DFT results

formula	symmetry	case	functional	theoretical direct band gap [eV]	measured
alpha-chromia	-	-	PBEsol+U	2.612	Cr2O3 (corundum, R-3c): smallest direct gap 3.2 eV (film, 300 K, UV-Vis-IR absorption)
wurtzite beryllium oxide	P6_3mc	-	GW (G0W0@PBEsol)	10.37	band gap 10.6 eV
tin zinc oxide (SnZnO2)	P4mm	at a pressure of 1 GPa	PBE+D3(BJ)	1.114	-
SnGeSi2O8	Imm2	+1.5% uniaxial strain along [010], other dimensions held	HSE06@PBE	4.533	-
Mo2 S1 Se3	P3m1	-	GW (G0W0@PBE)	1.667	-
strontium calcium zirconium oxide (SrCaZr2O6)	P4/mmm	-	HSE06@PBE	5.611	-
strontium hafnium zirconium oxide (Sr2HfZrO6)	I4/m	(001) in-plane biaxial strain of -0.8%	r²SCAN	4.490	-
lanthanum yttrium tantalum oxide (LaYTa2O8)	P2	-	PBE0@PBE	6.806	-
Ba2 Bi1 O6 Sb1	R-3	(10-10) in-plane biaxial strain of -0.8%	HSE06@PBE	4.096	-
O8 Si1 Sn3	R-3	(0001) in-plane biaxial strain of +1%	HSE06@PBE	2.870	-
Mo2Se3Te	P3m1	+1.5% biaxial strain in the (0001) plane	HSE06@PBE	1.514	Mo2Se3Te (alloy, P63/mmc): optical gap 1.42 eV (1 layer, photoluminescence peak)
lead bismuth selenide (Pb2Bi2Se5)	P-3m1	-	GW (G0W0@PBE)	0.596	-
cubic potassium antimonide	-	at a pressure of 2 GPa	GW (G0W0@LDA)	2.389	K3Sb (cubic, Fm-3m): band gap 1.4 eV (p-type photocathode)
cesium silver oxide (CsAgO)	I4/mmm	at a pressure of 6 GPa	PBE+D3(BJ)	1.379	-
scandium indium aluminum nitride (Sc2In3Al3N8)	Cmm2	-	PBE	1.553	-
beta-bismuth trifluoride	-	(001) plane strained biaxially by -4.5%, remaining dimensions unchanged	HSE06@PBE	6.065	-